Q: What does DFT-LDA give for MoSSe (P-6m2)?
A: The atomic volume is 18.0 Å^3/atom.

Q: What does r²SCAN give for hcp Cd?
A: The atomic volume is 21.9 Å^3/atom.
When it is measured, the volume is 21.59 Å³/atom (diffraction).

Q: What does r²SCAN give for Ga4Br7 (R-3m) (+0.75% biaxial strain in the (0001) plane)?
A: The atomic volume is 32.4 Å^3/atom.

Task: estimate the LAK result for tetragonal ordered InP0.6As0.4 (I-4m2, #119).
Answer: atomic volume 28.0 Å^3/atom

Task: estimate the GGA-PBE result for tetragonal SnSe2 (I-42d, #122).
Answer: atomic volume 34.3 Å^3/atom
When SnSe2 (P-3m1) is measured, the volume is 25.64 Å³/atom (diffraction).

Task: estimate the SevenNet-0 (machine-learned potential) result for In2GaP3 (I-4m2) (-2% biaxial strain in the (001) plane).
Answer: atomic volume 23.9 Å^3/atom

Task: estimate the GGA-PBE result for monoclinic RhCu2Al6 (C2/m, #12) (uniaxial strain ε = +1% along [100]).
Answer: atomic volume 16.7 Å^3/atom

Q: What does PET-OMat-S (machine-learned potential) give for tetragonal CdCoO3 (P4/mmm, #123) (at a pressure of 4 GPa)?
A: The atomic volume is 10.6 Å^3/atom.

Q: What does GGA-PBE give for zinc-blende SiGe (F-43m) (+3.6% biaxial strain in the (110) plane)?
A: The atomic volume is 23.4 Å^3/atom.

Q: What does GGA-PBEsol give for cubic SrPbTi2O6 (Fm-3m, #225) (under biaxial strain of +2% in the (001) plane)?
A: The atomic volume is 12.3 Å^3/atom.

Q: What does PET-MAD-S 1.6 (machine-learned potential) give for CdZnSSe (P3m1) (-2.4% uniaxial strain along [0001])?
A: The atomic volume is 23.8 Å^3/atom.

Q: What does PET-OMAD-S (machine-learned potential) give for trigonal Ge7Si5 (P3m1, #156) (under biaxial strain of +3% in the (10-10) plane)?
A: The atomic volume is 22.4 Å^3/atom.

Task: estimate the GGA-PBEsol result for orthorhombic Fe2CoMn (Cmcm, #63).
Answer: atomic volume 9.9 Å^3/atom

Q: What does DFT-LDA give for ilmenite (TiFeO3) (under biaxial strain of -1.2% in the (0001) plane)?
A: The atomic volume is 9.7 Å^3/atom.
Experiment gives unstrained TiFeO3 (R-3) a volume of 10.53 Å³/atom (diffraction).

Q: What does GGA-PBE give for cubic Mn3GaN (Pm-3m, #221) (non-spin-polarized)?
A: The atomic volume is 10.6 Å^3/atom.
When Mn3GaN (Pm-3m) is measured, the volume is 11.85 Å³/atom (diffraction).

Task: estimate the Stillinger-Weber (force field) result for HgZnTe2 (P63mc).
Answer: atomic volume 30.9 Å^3/atom

Task: estimate the GGA-PBE result for tetragonal SrNi2Ge2 (I4/mmm, #139).
Answer: atomic volume 18.2 Å^3/atom

Task: estimate the PBE+D3(BJ) result for tetragonal CdZn2S3 (I-4m2, #119) (under biaxial strain of -2% in the (001) plane).
Answer: atomic volume 21.0 Å^3/atom

Q: What does GGA-PBEsol give for orthorhombic HfO2 (Pbcn, #60)?
A: The atomic volume is 12.1 Å^3/atom.
In the lab, HfO2 (P21/c) shows a volume of 11.53 Å³/atom (diffraction).

Q: What does GGA-PBEsol give for rhombohedral ScTiC2 (R-3m, #166)?
A: The atomic volume is 11.1 Å^3/atom.

Task: estimate the DFT-LDA result for tetragonal ZrIn8 (I4/mmm, #139).
Answer: atomic volume 23.2 Å^3/atom

Task: estimate the PBE+D3(BJ) result for trigonal Hf2Zr2S3Se5 (P3m1, #156) (under biaxial strain of +2% in the (0001) plane).
Answer: atomic volume 24.0 Å^3/atom

Task: estimate the PET-OMat-S (machine-learned potential) result for trigonal AuNiSn2 (P3m1, #156).
Answer: atomic volume 20.2 Å^3/atom

Q: What does GGA-PBE give for rhombohedral V5C2N3 (R-3m, #166)?
A: The atomic volume is 8.8 Å^3/atom.